Simulation summary

B3LYP gives HoCoO3 [Pnma] (remark: 4f levels left out) a calculated band gap of 3.32 eV.
HSE06+D3 gives LaOBr [P4/nmm] a calculated band gap of 5.07 eV. As measured, it has a band gap of 5.35 eV (powder, diffuse reflectance).
HSE06 predicts that monoclinic GaTe [C2/m] has a calculated band gap of 1.97 eV. When it is measured, the band gap is 1.66 eV (298 K).
vdW-DF3-opt2 gives Ag₂CrO₄ [Pnma] a calculated band gap of 1.20 eV. In the lab, Ag2CrO4 (Pnma) shows a band gap of 1.75 eV.